DFT results

CaMnF$_{6}$ (space group R$\bar{3}$m) by PET-OMat-S (machine-learned potential) (remark: without LO-TO splitting) -> ω$_{max}$(Γ) 590 cm^-1
TiNi$_{2}$ (space group Cmcm) by r²SCAN (remark: without LO-TO splitting) -> ω$_{max}$(Γ) 288 cm^-1
MgSe$_{2}$ (space group R$\bar{3}$m), under biaxial strain of +3.6% in the (0001) plane, other dimensions fixed by DFT-LDA -> theoretical energy gap 0.00 eV
rutile tin(IV) oxide by LAK -> volume 12.2 Å^3/atom; vs experimental value: volume 11.97 Å³/atom (diffraction)
NaRb$_{2}$TlI$_{6}$ (space group R$\bar{3}$) by SevenNet-0 (machine-learned potential) -> formation energy from the elements -1.10 eV atom⁻¹
HfVN$_{2}$ (space group Pmmn) by GGA-PBEsol (remark: not the ground state; doubtful) -> formation energy from the elements -1.46 eV atom⁻¹
LaAg$_{3}$Al$_{2}$ (space group P6/mmm) by r²SCAN -> electronic density of states near the Fermi level (within about 0.2 eV) 0.488 states/eV per atom, polarization-averaged intraband plasma energy 4.440 eV, basal-plane Drude plasma energy ħω_p 4.010 eV, ħω_p,c 5.195 eV, direction-averaged ρλ 14.54 10⁻¹⁶ Ω m², bulk resistivity × MFP, basal plane 16.81 10⁻¹⁶ Ω m²
MgZnSe$_{2}$ (space group Pna2$_{1}$) by revPBE0 -> volume 25.2 Å^3/atom
YGaH6 (space group R-3m) by r²SCAN -> calculated density 4.001 g/cm^3, average nearest-neighbor distance 1.797 Å, cell parameter a 4.290 Å, unit cell dimension c 12.87 Å, average nearest-neighbor distance at the 6-coordinate Ga site 1.712 Å
double perovskite barium lutetium tantalate by HSE -> theoretical energy gap 5.07 eV
NbIrSn (space group F-43m), +1.6% biaxial strain in the (001) plane by GGA-PBEsol -> volume 19.8 Å^3/atom
Hf$_{2}$ZrS$_{2}$Se$_{4}$ (space group C2/m) by r2SCAN+D3(BJ) -> wavenumber of the lowest-lying optical phonon at the Brillouin zone centre (negative if imaginary) 55.55 cm^-1
Sr4Sc4In3Ga (space group I4mm), +2% uniaxial strain along [110] by HSE -> strain energy 2.593 meV per atom, uniaxial stress (tension positive) 1.329 GPa
germanium disulphide (space group P2$_{1}$) by rev-vdW-DF2 -> volume 24.5 Å^3/atom; vs experimental value: GeS2 (I-42d): volume 22.88 Å³/atom (diffraction)
Re$_{3}$Ru$_{5}$ (space group P$\bar{6}$m2) by HSE -> electronic density of states near the Fermi level (within about 0.2 eV) 0.550 states/eV per atom
Rb$_{2}$SrO$_{2}$ (space group P$\bar{3}$m1) by SevenNet-l3i5 (machine-learned potential) (remark: without LO-TO splitting) -> ω$_{max}$(Γ) 373 cm^-1